- CuAgS (Cmcm): HSE06 hybrid DFT computed minimum direct band gap 1.02 eV; vs expt.: CuAgS (room-temperature orthorhombic (beta), Cmc21): band gap 0.9 eV (optical diffuse reflectance)
- Be2NiCr2 (I4/mmm): r2SCAN meta-GGA theoretical density 5.57 g/cm3, energy above the convex hull of competing phases 177 meV per atom, cohesive energy per atom 3.93 eV/atom, DOS at the Fermi level 0.47 per eV per atom
- Rb2NaAgBr6 (I4/m): HSE06 hybrid DFT computed E_gap 0.97 eV
- CdNa2S2 (P2_1/c): r2SCAN+rVV10 volume per atom 23.3 A^3/atom
- WV4O13 (Pmm2): DFT (PBEsol) theoretical density 4.32 g/cm3
- Mo3BaO3N2 (P-4m2), compare: mixture: RPBE against the same mixture energy above the competing-phase mixture (RPBE) 29 meV per atom
- Bi2WO6 (Aea2): r2SCAN+U formation energy per atom -1.84 eV/atom; vs expt.: Bi2WO6 (Pca21): formation enthalpy -1441 kJ/mol (oxide-melt solution calorimetry)
- α-Eu2GeS4: DFT (PBE) volume per atom 24.9 A^3/atom; vs expt.: Eu2GeS4 (P21/m): volume 24.56 Å³/atom (diffraction)
- NbSI (F-43m): r2SCAN+rVV10 volume per atom 25.6 A^3/atom
- K2LiAlP2 (Ibam): r2SCAN+rVV10 formation energy per atom -0.80 eV/atom
- CoRhIr2 (P4/mmm): r2SCAN meta-GGA theoretical density 17.08 g/cm3, cohesive energy per atom 6.08 eV/atom, DOS at the Fermi level 0.906 per eV per atom
- ordered In0.5Ga0.5S (P6_3mc): r2SCAN meta-GGA r2SCAN electronic dielectric constant 6.08